r²SCAN+rVV10 gives vacancy-ordered double perovskite cesium hexachlorostannate a calculated E_gap of 3.06 eV. In the lab, it shows an optical gap of 4.53 eV (powder, diffuse reflectance).

r²SCAN+rVV10 gives Sr2PBr (space group R-3m, rhombohedral) a calculated E_gap of 1.76 eV.

r²SCAN+rVV10 predicts that Sr2SbBr (space group R-3m) has a calculated E_gap of 1.32 eV.

r²SCAN+rVV10 predicts that Ca2BiI (space group R-3m) has a calculated E_gap of 1.27 eV.

DD-RSH-CAM with spin-orbit coupling gives Ag2MgI4 (space group I-42m, tetragonal) a calculated E_gap of 4.40 eV.

HSE06 predicts that Ba2PBr (space group R-3m) has a calculated E_gap of 1.88 eV.

r²SCAN gives RhBi (space group Pnma, orthorhombic) a calculated E_gap of 0.00 eV. In the lab, RhBi (B8_1, P63/mmc) shows a band gap of 0 eV (a metal, no gap).